Relaxed structures from a DFT study of interstitial Fe in TiO2 (I41/amd)

They can include metastable forms and reference structures, such as a clean host or a free molecule. Learned potentials proposed many of the starting structures, and made any amorphous part.

A periodic cell (FeO48Ti24, charge +1, net moment 1 μB), relaxed in DD-RSH-CAM with forces of up to 0.12 eV/Å left:
73
Lattice="0 0 9.58 -7.5551 7.5551 0 -9.4438 -1.8888 4.79" pbc="T T T"
Ti -3.743 2.866 1.196
Ti -7.476 6.716 1.188
O -9.445 6.613 1.447
O -5.65 2.83 1.614
O -7.554 2.783 3.145
O -11.375 6.637 3.116
O -7.518 6.629 3.118
O -3.784 2.855 3.157
Ti -5.666 -0.94 3.586
Ti -9.444 2.793 3.63
Ti -5.665 2.829 3.604
Ti -9.456 6.623 3.617
O -9.448 0.922 4.02
O -5.666 0.946 4.018
O -9.438 4.629 4.049
O -13.209 4.725 4.018
O -5.68 4.718 4.02
O -1.877 1.04 4.055
O -9.415 -0.93 5.561
O -5.652 -0.941 5.55
O -13.213 2.839 5.553
O -9.444 2.795 5.572
O -5.675 2.835 5.554
O -9.45 6.601 5.634
Ti -5.663 0.94 5.983
Ti -1.898 0.906 5.98
Ti -9.432 0.959 6.006
Ti -13.212 4.741 5.971
Ti -9.447 4.732 5.975
Ti -5.685 4.711 5.972
O -11.332 0.936 6.418
O -7.548 0.935 6.413
O -3.783 0.957 6.41
O -15.075 4.736 6.385
O -11.326 4.716 6.426
O -7.557 4.711 6.427
O -5.667 0.95 7.943
O -13.222 4.72 7.948
O -1.894 0.929 7.963
O -9.437 0.98 7.95
O -9.441 4.706 7.98
O -5.664 4.718 7.953
Ti -11.363 4.731 8.348
Ti -7.532 4.721 8.349
Ti -11.336 0.945 8.376
Ti -7.546 0.937 8.358
Ti -3.771 0.957 8.356
Ti -15.126 4.722 8.374
O -7.554 -0.943 8.799
O -7.512 2.837 8.828
O -3.772 2.842 8.804
O -11.364 2.86 8.841
O -11.377 6.615 8.802
O -7.517 6.602 8.807
O -7.56 0.925 10.348
O -3.804 0.978 10.341
O -15.14 4.716 10.337
O -11.358 0.96 10.393
O -11.303 4.748 10.419
O -7.589 4.722 10.415
Ti -7.583 -0.981 10.77
Ti -11.438 2.729 10.779
Ti -7.449 2.718 10.774
Fe -9.445 4.742 10.791
Ti -11.429 6.723 10.762
O -9.445 2.877 11.145
O -9.455 -0.936 11.202
O -5.705 -0.93 11.175
O -13.252 2.847 11.195
O -7.562 -0.957 12.728
O -11.337 2.799 12.733
Ti -9.446 -0.946 13.147
Ti -13.218 2.835 13.184

A periodic cell (FeO48Ti24, charge +1, net moment 3 μB), relaxed in DD-RSH-CAM with forces of up to 0.17 eV/Å left:
73
Lattice="0 0 9.58 -7.5551 7.5551 0 -9.4438 -1.8888 4.79" pbc="T T T"
Ti -3.734 2.873 1.197
Ti -7.396 6.74 1.199
O -5.642 2.832 1.61
O -9.449 6.634 1.575
O -7.546 2.788 3.144
O -7.456 6.639 3.097
O -11.432 6.652 3.1
O -3.783 2.847 3.158
Ti -5.685 -0.938 3.589
Ti -9.448 2.798 3.624
Ti -5.663 2.827 3.61
Ti -9.459 6.632 3.593
O -9.452 0.929 4.03
O -5.684 0.951 4.024
O -13.208 4.719 4.012
O -5.667 4.714 4.017
O -1.892 1.028 4.065
O -9.446 4.638 4.051
O -5.646 -0.939 5.547
O -9.413 -0.926 5.567
O -13.195 2.838 5.555
O -9.441 2.803 5.59
O -5.674 2.832 5.556
O -9.456 6.602 5.586
Ti -5.664 0.94 5.983
Ti -1.905 0.901 5.979
Ti -9.431 0.974 6.009
Ti -13.161 4.744 5.962
Ti -9.435 4.722 5.974
Ti -5.703 4.711 5.967
O -11.329 0.932 6.425
O -7.549 0.935 6.415
O -3.785 0.951 6.415
O -15.038 4.738 6.365
O -11.309 4.72 6.411
O -7.554 4.711 6.41
O -5.667 0.95 7.945
O -13.197 4.72 7.933
O -5.667 4.72 7.95
O -1.897 0.926 7.965
O -9.434 0.972 7.956
O -9.434 4.714 7.967
Ti -11.338 0.936 8.38
Ti -7.549 0.942 8.359
Ti -3.776 0.952 8.357
Ti -15.113 4.72 8.377
Ti -11.361 4.725 8.362
Ti -7.525 4.726 8.361
O -7.544 -0.942 8.803
O -11.359 2.844 8.838
O -7.51 2.83 8.826
O -3.774 2.84 8.808
O -11.37 6.624 8.814
O -7.523 6.61 8.808
O -15.151 4.712 10.334
O -11.366 0.947 10.398
O -7.574 0.923 10.352
O -3.807 0.982 10.352
O -11.347 4.742 10.376
O -7.546 4.722 10.374
Ti -7.61 -0.987 10.757
Ti -11.465 2.714 10.779
Ti -7.428 2.703 10.777
Fe -9.448 4.74 10.783
Ti -11.49 6.749 10.777
O -5.741 -0.929 11.15
O -9.47 -0.939 11.201
O -13.26 2.843 11.195
O -9.446 2.844 11.184
O -7.574 -0.958 12.727
O -11.346 2.798 12.73
Ti -9.455 -0.95 13.15
Ti -13.224 2.835 13.188

A periodic cell (FeO48Ti24), relaxed in DD-RSH-CAM with forces of up to 0.11 eV/Å left:
73
Lattice="0 0 9.58 -7.5551 7.5551 0 -9.4438 -1.8888 4.79" pbc="T T T"
Ti -3.752 2.859 1.206
Ti -7.469 6.701 1.205
O -5.655 2.833 1.625
O -9.457 6.47 1.562
O -7.572 2.795 3.154
O -3.787 2.834 3.174
O -11.34 6.645 3.151
O -7.576 6.642 3.151
Ti -5.666 -0.932 3.62
Ti -9.421 2.824 3.621
Ti -5.645 2.826 3.618
Ti -9.443 6.622 3.618
O -9.45 0.943 4.015
O -5.669 0.939 4.023
O -1.891 0.942 4.011
O -13.193 4.717 4.023
O -9.444 4.718 4.046
O -5.695 4.723 4.02
O -9.453 -0.933 5.577
O -5.66 -0.948 5.566
O -13.206 2.828 5.563
O -9.432 2.835 5.559
O -5.673 2.836 5.566
O -9.445 6.607 5.559
Ti -1.919 0.933 5.995
Ti -9.44 0.966 6.001
Ti -5.681 0.951 5.994
Ti -13.223 4.742 5.97
Ti -9.453 4.728 5.988
Ti -5.686 4.712 5.962
O -7.557 0.945 6.414
O -3.771 0.945 6.413
O -11.337 0.957 6.42
O -15.103 4.737 6.401
O -11.314 4.722 6.435
O -7.563 4.72 6.44
O -5.662 0.942 7.956
O -1.888 0.915 7.952
O -9.444 0.971 7.957
O -13.253 4.723 7.958
O -5.63 4.724 7.957
O -9.439 4.713 8.127
Ti -11.419 4.716 8.346
Ti -11.325 0.938 8.371
Ti -7.549 0.938 8.365
Ti -3.777 0.937 8.367
Ti -15.126 4.727 8.402
Ti -7.457 4.713 8.351
O -7.57 -0.93 8.814
O -11.373 2.834 8.818
O -7.508 2.839 8.819
O -3.764 2.829 8.816
O -11.372 6.618 8.818
O -7.523 6.617 8.821
Fe -9.447 4.734 10.229
O -11.32 0.935 10.366
O -7.576 0.945 10.365
O -3.769 0.952 10.365
O -15.125 4.728 10.351
O -11.369 4.729 10.369
O -7.526 4.724 10.371
Ti -7.604 -0.966 10.777
Ti -11.438 2.751 10.775
Ti -7.461 2.751 10.787
Ti -11.449 6.699 10.787
O -9.441 2.989 11.138
O -9.441 -0.952 11.211
O -5.692 -0.928 11.202
O -13.232 2.819 11.191
O -11.323 2.798 12.725
O -7.558 -0.949 12.752
Ti -9.436 -0.943 13.163
Ti -13.188 2.823 13.2

A periodic cell (FeO48Ti24, net moment 4 μB), relaxed in DD-RSH-CAM with forces of up to 0.15 eV/Å left:
73
Lattice="0 0 9.58 -7.5551 7.5551 0 -9.4438 -1.8888 4.79" pbc="T T T"
Ti -3.72 2.845 1.207
Ti -7.441 6.703 1.212
O -9.453 6.486 1.546
O -5.624 2.797 1.59
O -7.627 2.78 3.101
O -3.694 2.857 3.122
O -11.338 6.643 3.148
O -7.581 6.665 3.152
Ti -5.689 -0.93 3.641
Ti -9.428 2.834 3.587
Ti -5.641 2.828 3.615
Ti -9.458 6.612 3.607
O -9.455 0.908 3.976
O -1.879 0.969 3.978
O -13.179 4.708 4.047
O -9.45 4.728 3.989
O -5.671 0.87 4.071
O -5.718 4.796 4.074
O -9.409 2.776 5.495
O -9.456 6.672 5.508
O -5.678 -0.973 5.596
O -9.429 -0.941 5.562
O -13.216 2.815 5.568
O -5.67 2.829 5.606
Ti -5.669 0.948 5.994
Ti -1.908 0.918 5.97
Ti -9.417 0.978 5.96
Ti -13.209 4.726 5.988
Ti -9.449 4.718 6.013
Ti -5.688 4.712 5.976
O -11.286 0.943 6.376
O -7.537 0.93 6.417
O -3.78 0.949 6.417
O -15.101 4.733 6.43
O -11.405 4.709 6.476
O -7.485 4.738 6.477
O -1.896 0.892 7.94
O -9.422 0.99 7.931
O -5.661 0.939 7.971
O -13.286 4.729 7.999
O -5.608 4.726 8.004
O -9.448 4.726 8.105
Ti -11.319 0.943 8.347
Ti -3.776 0.939 8.367
Ti -7.561 0.951 8.371
Ti -15.147 4.726 8.442
Ti -11.452 4.721 8.362
Ti -7.443 4.717 8.361
O -7.582 -0.917 8.835
O -11.352 2.849 8.824
O -7.519 2.837 8.812
O -3.742 2.818 8.805
O -11.367 6.615 8.832
O -7.538 6.601 8.838
Fe -9.458 4.73 10.188
O -11.349 0.936 10.342
O -7.577 0.951 10.364
O -3.76 0.951 10.364
O -11.462 4.737 10.388
O -7.458 4.72 10.392
O -15.114 4.763 10.391
Ti -7.602 -0.945 10.791
Ti -11.453 2.739 10.777
Ti -7.423 2.755 10.797
Ti -11.47 6.702 10.8
O -9.478 2.975 11.093
O -9.458 -0.922 11.205
O -5.708 -0.875 11.22
O -13.245 2.814 11.209
O -11.328 2.782 12.715
O -7.569 -0.982 12.761
Ti -9.458 -0.947 13.158
Ti -13.188 2.822 13.209

A periodic cell (FeO48Ti24, net moment 2 μB), relaxed in DD-RSH-CAM with forces of up to 0.14 eV/Å left:
73
Lattice="0 0 9.58 -7.5551 7.5551 0 -9.4438 -1.8888 4.79" pbc="T T T"
Ti -3.735 2.852 1.185
Ti -7.49 6.691 1.199
O -5.618 2.793 1.626
O -9.519 6.483 1.586
O -7.518 2.805 3.155
O -3.761 2.822 3.161
O -11.373 6.622 3.154
O -7.563 6.593 3.189
Ti -5.692 -0.948 3.61
Ti -9.43 2.808 3.586
Ti -5.637 2.819 3.609
Ti -9.454 6.622 3.589
O -5.663 0.94 4.023
O -1.888 0.902 3.96
O -9.441 0.979 3.96
O -13.235 4.723 4.027
O -9.44 4.718 4.034
O -5.651 4.711 4.026
O -9.45 -0.864 5.498
O -9.432 2.841 5.535
O -9.46 6.596 5.538
O -5.666 -0.944 5.558
O -13.21 2.83 5.563
O -5.68 2.822 5.557
Ti -5.67 0.942 5.985
Ti -1.909 0.938 5.959
Ti -9.432 0.95 5.958
Ti -13.234 4.726 5.984
Ti -9.446 4.72 5.958
Ti -5.656 4.713 5.984
O -7.552 0.946 6.398
O -3.786 0.94 6.399
O -11.324 0.954 6.39
O -11.302 4.727 6.431
O -7.583 4.715 6.43
O -15.023 4.74 6.451
O -9.437 0.92 7.923
O -5.669 0.936 7.942
O -1.899 0.949 7.922
O -13.218 4.711 7.978
O -5.671 4.72 7.978
O -9.445 4.719 8.113
Ti -11.318 0.949 8.363
Ti -7.557 0.939 8.357
Ti -3.774 0.934 8.357
Ti -15.129 4.713 8.385
Ti -11.405 4.707 8.357
Ti -7.479 4.716 8.357
O -7.56 -0.958 8.804
O -11.327 2.815 8.764
O -7.538 2.797 8.793
O -3.771 2.836 8.805
O -11.345 6.638 8.794
O -7.558 6.621 8.76
O -11.333 0.858 10.292
O -7.568 0.923 10.34
O -3.775 0.958 10.343
Fe -9.446 4.722 10.261
O -7.432 4.655 10.34
O -11.461 4.777 10.339
O -15.133 4.715 10.355
Ti -7.603 -0.968 10.763
Ti -11.409 2.75 10.775
Ti -7.428 2.749 10.781
Ti -11.467 6.689 10.781
O -9.455 -0.96 11.178
O -5.719 -0.907 11.207
O -13.309 2.808 11.239
O -9.374 2.956 11.162
O -7.574 -0.951 12.741
O -11.327 2.834 12.761
Ti -9.455 -0.967 13.15
Ti -13.195 2.825 13.173

A periodic cell (FeO48Ti24, charge +2, net moment 2 μB), relaxed in DD-RSH-CAM with forces of up to 0.20 eV/Å left:
73
Lattice="0 0 9.58 -7.5551 7.5551 0 -9.4438 -1.8888 4.79" pbc="T T T"
Ti -3.743 2.851 1.191
Ti -7.457 6.689 1.197
O -9.45 6.508 1.549
O -5.64 2.816 1.62
O -7.557 2.782 3.139
O -11.332 6.647 3.14
O -7.561 6.644 3.133
O -3.776 2.832 3.162
Ti -5.688 -0.942 3.603
Ti -9.433 2.773 3.59
Ti -5.649 2.821 3.604
Ti -9.458 6.659 3.59
O -9.442 0.932 3.996
O -5.663 0.939 4.021
O -1.885 0.947 3.996
O -13.196 4.717 4.01
O -9.44 4.716 4.023
O -5.684 4.717 4.01
O -9.441 2.825 5.523
O -9.458 6.611 5.523
O -5.662 -0.953 5.554
O -9.446 -0.933 5.56
O -13.216 2.838 5.552
O -5.682 2.834 5.555
Ti -9.442 4.716 5.897
Ti -9.427 0.945 5.988
Ti -5.666 0.94 5.982
Ti -1.905 0.932 5.989
Ti -13.206 4.728 5.965
Ti -5.681 4.705 5.965
O -7.555 0.938 6.402
O -11.326 0.956 6.406
O -3.78 0.952 6.402
O -15.088 4.739 6.394
O -11.292 4.722 6.431
O -7.599 4.72 6.429
O -5.666 0.934 7.942
O -1.894 0.915 7.94
O -9.44 0.954 7.939
O -13.241 4.713 7.935
O -5.647 4.716 7.935
O -9.443 4.716 8.168
Ti -11.393 4.73 8.344
Ti -7.497 4.703 8.344
Ti -7.55 0.937 8.358
Ti -3.784 0.942 8.358
Ti -11.331 0.961 8.355
Ti -15.121 4.723 8.392
O -7.554 -0.948 8.808
O -11.363 2.829 8.815
O -7.507 2.824 8.813
O -3.773 2.826 8.808
O -11.374 6.609 8.816
O -7.518 6.605 8.814
O -11.337 0.924 10.349
O -7.565 0.925 10.349
O -15.127 4.708 10.341
Fe -9.453 4.718 10.277
O -3.777 0.957 10.351
O -11.386 4.719 10.374
O -7.513 4.717 10.37
Ti -7.591 -0.972 10.768
Ti -11.434 2.743 10.775
Ti -7.445 2.735 10.779
Ti -11.446 6.702 10.781
O -9.44 2.932 11.129
O -9.453 -0.956 11.197
O -5.697 -0.928 11.199
O -13.247 2.811 11.185
O -7.558 -0.96 12.742
O -11.328 2.782 12.712
Ti -9.449 -0.972 13.147
Ti -13.214 2.823 13.185

A periodic cell (FeO48Ti24, charge +2, net moment 4 μB), relaxed in DD-RSH-CAM with forces of up to 0.16 eV/Å left:
73
Lattice="0 0 9.58 -7.5551 7.5551 0 -9.4438 -1.8888 4.79" pbc="T T T"
Ti -3.733 2.847 1.191
Ti -7.432 6.699 1.2
O -5.628 2.799 1.622
O -9.447 6.478 1.555
O -7.553 2.786 3.136
O -11.337 6.642 3.136
O -7.555 6.64 3.131
O -3.767 2.837 3.164
Ti -5.693 -0.941 3.607
Ti -9.434 2.788 3.582
Ti -5.644 2.819 3.605
Ti -9.457 6.646 3.581
O -9.448 0.941 3.995
O -5.663 0.939 4.023
O -1.88 0.937 3.994
O -13.197 4.717 4.009
O -9.44 4.717 4.031
O -5.683 4.716 4.008
O -13.218 2.834 5.548
O -9.442 2.829 5.528
O -9.459 6.606 5.528
O -9.444 -0.927 5.562
O -5.659 -0.949 5.552
O -5.685 2.829 5.552
Ti -9.443 4.716 5.922
Ti -5.667 0.939 5.985
Ti -1.909 0.921 5.985
Ti -9.424 0.957 5.986
Ti -13.197 4.729 5.958
Ti -5.691 4.704 5.957
O -7.554 0.944 6.408
O -3.782 0.946 6.408
O -11.323 0.956 6.41
O -11.305 4.721 6.426
O -7.585 4.72 6.426
O -15.078 4.758 6.392
O -5.667 0.934 7.946
O -1.897 0.915 7.938
O -9.436 0.954 7.938
O -13.241 4.707 7.931
O -5.648 4.722 7.93
O -9.443 4.715 8.13
Ti -7.553 0.939 8.364
Ti -3.782 0.941 8.363
Ti -11.323 0.952 8.361
Ti -15.118 4.724 8.393
Ti -11.403 4.724 8.355
Ti -7.486 4.709 8.356
O -7.556 -0.949 8.812
O -11.34 2.822 8.818
O -7.526 2.825 8.819
O -3.77 2.827 8.811
O -11.356 6.608 8.82
O -7.544 6.612 8.819
Fe -9.447 4.719 10.222
O -15.125 4.713 10.339
O -11.341 0.919 10.351
O -7.569 0.93 10.355
O -3.773 0.951 10.355
O -11.449 4.715 10.366
O -7.446 4.72 10.366
Ti -7.601 -0.968 10.771
Ti -11.459 2.736 10.778
Ti -7.423 2.736 10.785
Ti -11.468 6.699 10.785
O -9.444 2.961 11.136
O -9.457 -0.956 11.2
O -5.708 -0.913 11.202
O -13.257 2.793 11.181
O -7.566 -0.965 12.745
O -11.334 2.788 12.71
Ti -9.456 -0.963 13.151
Ti -13.216 2.821 13.184

A periodic cell (FeO48Ti24, charge +3, net moment 3 μB), relaxed in DD-RSH-CAM with forces of up to 0.13 eV/Å left:
73
Lattice="0 0 9.58 -7.5551 7.5551 0 -9.4438 -1.8888 4.79" pbc="T T T"
Ti -3.733 2.867 1.188
Ti -7.42 6.733 1.19
O -9.445 6.456 1.504
O -5.638 2.831 1.61
O -7.571 2.761 3.122
O -11.317 6.668 3.121
O -7.568 6.663 3.116
O -3.78 2.831 3.156
Ti -5.69 -0.94 3.602
Ti -9.434 2.762 3.591
Ti -5.648 2.818 3.602
Ti -9.459 6.672 3.595
O -9.445 0.928 3.992
O -5.663 0.939 4.015
O -1.883 0.951 3.992
O -13.177 4.719 4.009
O -9.439 4.717 4.006
O -5.701 4.714 4.009
O -13.199 2.845 5.544
O -9.441 2.827 5.51
O -9.46 6.608 5.511
O -5.654 -0.955 5.551
O -9.452 -0.923 5.563
O -5.691 2.835 5.552
Ti -9.442 4.715 5.862
Ti -5.667 0.94 5.98
Ti -1.909 0.923 5.991
Ti -9.424 0.954 5.991
Ti -13.192 4.733 5.958
Ti -5.694 4.699 5.957
O -7.557 0.936 6.4
O -11.324 0.964 6.406
O -3.779 0.956 6.4
O -15.077 4.722 6.381
O -11.267 4.723 6.454
O -7.624 4.717 6.453
O -5.667 0.935 7.935
O -1.894 0.9 7.939
O -9.439 0.969 7.939
O -13.238 4.714 7.937
O -5.65 4.719 7.936
Ti -11.33 0.959 8.347
Ti -3.787 0.951 8.35
Ti -11.401 4.73 8.349
O -9.444 4.715 8.313
Ti -7.488 4.705 8.35
Ti -7.549 0.93 8.351
Ti -15.124 4.718 8.391
O -7.555 -0.954 8.802
O -11.399 2.829 8.825
O -7.477 2.825 8.825
O -3.772 2.831 8.801
O -11.408 6.609 8.825
O -7.487 6.606 8.825
O -15.146 4.701 10.334
O -11.331 0.914 10.351
O -7.569 0.911 10.351
O -3.772 0.969 10.352
O -11.282 4.715 10.405
Fe -9.446 4.724 10.392
O -7.611 4.716 10.404
Ti -7.601 -0.989 10.765
Ti -11.468 2.701 10.769
Ti -7.419 2.692 10.774
Ti -11.474 6.742 10.771
O -9.445 2.984 11.084
O -9.456 -0.963 11.197
O -5.699 -0.948 11.187
O -13.256 2.825 11.171
O -7.553 -0.96 12.737
O -11.322 2.766 12.697
Ti -9.45 -0.97 13.137
Ti -13.211 2.828 13.183

A periodic cell (FeO48Ti24, charge +3, net moment 5 μB), relaxed in DD-RSH-CAM with forces of up to 0.21 eV/Å left:
73
Lattice="0 0 9.58 -7.5551 7.5551 0 -9.4438 -1.8888 4.79" pbc="T T T"
Ti -3.728 2.862 1.189
Ti -7.406 6.736 1.188
O -9.444 6.453 1.533
O -5.626 2.817 1.613
O -7.557 2.766 3.123
O -11.331 6.662 3.123
O -7.557 6.656 3.116
O -3.774 2.833 3.159
Ti -5.692 -0.937 3.604
Ti -9.429 2.75 3.576
Ti -5.645 2.815 3.603
Ti -9.464 6.684 3.577
O -9.449 0.927 3.985
O -5.663 0.939 4.021
O -1.88 0.951 3.985
O -13.182 4.719 4.013
O -9.439 4.717 3.993
O -5.698 4.714 4.013
O -13.194 2.843 5.547
O -9.44 2.824 5.503
O -9.461 6.61 5.503
O -5.648 -0.954 5.553
O -9.453 -0.921 5.566
O -5.696 2.834 5.553
Ti -9.443 4.715 5.832
Ti -5.667 0.94 5.982
Ti -1.911 0.919 5.989
Ti -9.422 0.959 5.989
Ti -13.192 4.736 5.953
Ti -5.696 4.698 5.952
O -7.556 0.935 6.402
O -11.321 0.962 6.409
O -3.78 0.956 6.402
O -15.065 4.738 6.381
O -11.254 4.723 6.462
O -7.637 4.716 6.463
O -5.667 0.935 7.936
O -1.897 0.896 7.934
O -9.437 0.973 7.934
O -13.248 4.711 7.936
O -5.641 4.722 7.935
Ti -11.327 0.964 8.348
Ti -11.44 4.732 8.347
Ti -7.449 4.702 8.35
Ti -7.548 0.934 8.353
Ti -3.788 0.947 8.353
Ti -15.138 4.724 8.395
O -9.445 4.717 8.387
O -7.557 -0.952 8.806
O -11.392 2.823 8.823
O -7.479 2.82 8.823
O -3.771 2.83 8.806
O -11.405 6.614 8.824
O -7.494 6.612 8.825
O -15.149 4.703 10.337
Fe -9.446 4.719 10.329
O -11.33 0.912 10.354
O -7.575 0.915 10.354
O -3.766 0.966 10.355
O -11.356 4.715 10.385
O -7.536 4.718 10.384
Ti -7.606 -0.983 10.768
Ti -11.484 2.699 10.766
Ti -7.4 2.694 10.774
Ti -11.491 6.741 10.773
O -9.446 2.986 11.114
O -9.458 -0.963 11.199
O -5.71 -0.932 11.192
O -13.268 2.81 11.17
O -7.559 -0.962 12.74
O -11.333 2.773 12.695
Ti -9.452 -0.975 13.137
Ti -13.196 2.822 13.186

A periodic cell (FeO48Ti24, charge +6, net moment 6 μB), relaxed in HSE06:
73
Lattice="0 0 9.58 -7.5551 7.5551 0 -9.4438 -1.8888 4.79" pbc="T T T"
Ti -3.721 2.876 1.179
Ti -7.401 6.751 1.175
O -9.443 6.445 1.469
O -5.626 2.823 1.584
O -7.568 2.747 3.118
O -11.321 6.68 3.117
O -7.581 6.696 3.107
O -3.785 2.88 3.159
Ti -5.673 -0.967 3.593
Ti -9.415 2.711 3.603
Ti -5.667 2.849 3.589
Ti -9.478 6.722 3.604
O -9.437 4.717 3.934
O -9.429 0.897 3.972
O -5.661 0.94 4.017
O -1.901 0.981 3.972
O -13.132 4.721 3.994
O -5.748 4.712 3.992
O -13.152 2.842 5.528
O -9.425 2.811 5.494
O -9.478 6.623 5.495
O -5.642 -0.962 5.561
O -9.441 -0.928 5.559
O -5.704 2.843 5.56
Ti -9.442 4.716 5.753
Ti -5.666 0.941 5.887
Ti -13.201 4.731 5.926
Ti -5.685 4.704 5.926
Ti -9.414 0.943 5.971
Ti -1.918 0.935 5.97
O -15.068 4.681 6.34
O -7.528 0.93 6.436
O -11.311 0.971 6.39
O -3.806 0.957 6.438
O -11.225 4.722 6.49
O -7.665 4.716 6.492
O -1.865 0.877 7.947
O -9.469 0.99 7.946
O -13.285 4.706 7.95
O -5.604 4.729 7.948
O -5.667 0.938 8.124
Ti -11.378 0.982 8.327
Ti -11.536 4.742 8.325
Ti -7.352 4.692 8.328
Ti -7.693 0.92 8.377
Ti -3.64 0.958 8.377
Ti -15.192 4.726 8.388
O -9.445 4.717 8.507
O -7.529 -0.94 8.772
O -7.474 2.832 8.806
O -3.802 2.818 8.771
O -11.349 2.876 8.812
O -11.418 6.602 8.807
O -7.54 6.558 8.814
O -11.342 0.919 10.348
O -15.192 4.704 10.318
O -7.653 0.903 10.374
O -3.685 0.977 10.376
O -11.232 4.733 10.487
O -7.657 4.702 10.486
Fe -9.445 4.718 10.571
Ti -7.612 -0.999 10.757
Ti -3.948 -0.778 10.773
Ti -11.49 2.685 10.752
Ti -7.389 2.657 10.773
O -13.265 2.867 11.129
O -9.447 2.99 11.051
O -9.467 -0.97 11.181
O -5.712 -0.933 11.164
O -7.549 -1.011 12.74
O -11.308 2.737 12.685
Ti -9.402 -0.993 13.117
Ti -13.141 2.818 13.18

A periodic cell (FeO48Ti24, charge +1, net moment 3 μB), relaxed in HSE06 with forces of up to 0.12 eV/Å left:
73
Lattice="0 0 9.58 -7.5551 7.5551 0 -9.4438 -1.8888 4.79" pbc="T T T"
Ti -3.732 2.874 1.197
Ti -7.409 6.742 1.2
O -5.641 2.83 1.599
O -9.448 6.631 1.57
O -11.402 6.638 3.125
O -7.492 6.628 3.126
O -7.547 2.802 3.151
O -3.779 2.845 3.167
Ti -5.675 -0.938 3.597
Ti -9.445 2.809 3.615
Ti -5.661 2.829 3.608
Ti -9.45 6.625 3.588
O -9.452 0.933 4.015
O -5.677 0.95 4.014
O -1.881 0.998 4.032
O -13.209 4.72 4.008
O -9.439 4.666 4.036
O -5.669 4.714 4.011
O -9.412 -0.92 5.579
O -5.648 -0.94 5.56
O -13.202 2.838 5.566
O -9.44 2.815 5.588
O -5.674 2.832 5.567
O -9.451 6.603 5.582
Ti -5.665 0.942 5.984
Ti -1.906 0.895 5.974
Ti -9.429 0.983 6.002
Ti -13.17 4.743 5.966
Ti -9.44 4.726 5.975
Ti -5.704 4.708 5.97
O -11.327 0.931 6.408
O -7.547 0.941 6.403
O -3.783 0.95 6.402
O -15.054 4.736 6.363
O -11.318 4.72 6.403
O -7.556 4.715 6.406
O -5.665 0.948 7.955
O -1.897 0.924 7.969
O -9.432 0.966 7.961
O -13.208 4.717 7.951
O -9.438 4.713 7.967
O -5.667 4.719 7.962
Ti -11.333 0.928 8.373
Ti -7.55 0.941 8.359
Ti -3.773 0.948 8.357
Ti -15.121 4.719 8.385
Ti -11.364 4.724 8.364
Ti -7.532 4.727 8.362
O -7.546 -0.941 8.796
O -11.345 2.841 8.829
O -7.522 2.83 8.818
O -3.771 2.839 8.798
O -11.358 6.621 8.806
O -7.536 6.613 8.808
O -15.149 4.714 10.349
O -11.364 0.934 10.397
O -7.573 0.922 10.365
O -3.806 0.979 10.363
O -11.344 4.74 10.389
O -7.553 4.724 10.386
Ti -7.61 -0.987 10.764
Ti -11.462 2.707 10.774
Ti -7.428 2.704 10.776
Fe -9.45 4.744 10.778
Ti -11.486 6.746 10.781
O -9.47 -0.934 11.19
O -5.73 -0.93 11.15
O -13.259 2.844 11.183
O -9.448 2.853 11.17
O -7.574 -0.958 12.736
O -11.346 2.81 12.735
Ti -9.453 -0.944 13.151
Ti -13.222 2.834 13.187

A periodic cell (FeO48Ti24, net moment 4 μB), relaxed in HSE06 with forces of up to 0.14 eV/Å left:
73
Lattice="0 0 9.58 -7.5551 7.5551 0 -9.4438 -1.8888 4.79" pbc="T T T"
Ti -3.722 2.85 1.216
Ti -7.441 6.703 1.213
O -9.452 6.469 1.535
O -5.631 2.795 1.599
O -7.608 2.787 3.128
O -3.718 2.854 3.154
O -11.334 6.643 3.155
O -7.579 6.659 3.159
Ti -5.688 -0.923 3.632
Ti -9.426 2.838 3.599
Ti -5.65 2.826 3.614
Ti -9.457 6.609 3.609
O -9.454 0.919 3.979
O -5.668 0.895 4.043
O -1.881 0.959 3.979
O -13.173 4.711 4.03
O -9.448 4.727 3.998
O -5.715 4.772 4.043
O -9.411 2.794 5.526
O -9.457 6.653 5.534
O -5.672 -0.96 5.596
O -9.441 -0.938 5.579
O -13.219 2.817 5.577
O -5.672 2.828 5.596
Ti -5.671 0.949 5.991
Ti -1.909 0.911 5.977
Ti -9.423 0.983 5.972
Ti -13.197 4.732 5.98
Ti -9.444 4.723 6.008
Ti -5.692 4.709 5.967
O -11.299 0.949 6.381
O -7.54 0.932 6.409
O -3.782 0.951 6.411
O -15.096 4.734 6.411
O -11.381 4.708 6.446
O -7.503 4.737 6.449
O -9.427 0.987 7.95
O -5.663 0.939 7.979
O -1.897 0.89 7.956
O -13.275 4.727 7.996
O -5.613 4.727 8.001
O -9.444 4.725 8.097
Ti -11.327 0.94 8.36
Ti -7.564 0.948 8.374
Ti -3.78 0.942 8.371
Ti -15.14 4.72 8.428
Ti -11.44 4.721 8.355
Ti -7.449 4.717 8.356
O -7.58 -0.922 8.821
O -11.347 2.846 8.818
O -7.519 2.836 8.806
O -3.744 2.82 8.802
O -11.362 6.615 8.82
O -7.542 6.603 8.827
Fe -9.457 4.731 10.166
O -11.339 0.935 10.361
O -7.594 0.95 10.377
O -3.749 0.953 10.378
O -11.461 4.736 10.396
O -7.457 4.718 10.399
O -15.114 4.751 10.389
Ti -7.606 -0.955 10.787
Ti -11.45 2.74 10.78
Ti -7.426 2.754 10.801
Ti -11.468 6.701 10.799
O -9.47 2.994 11.091
O -9.458 -0.926 11.199
O -5.709 -0.873 11.204
O -13.246 2.816 11.196
O -11.325 2.784 12.727
O -7.57 -0.982 12.769
Ti -9.459 -0.942 13.164
Ti -13.19 2.824 13.206
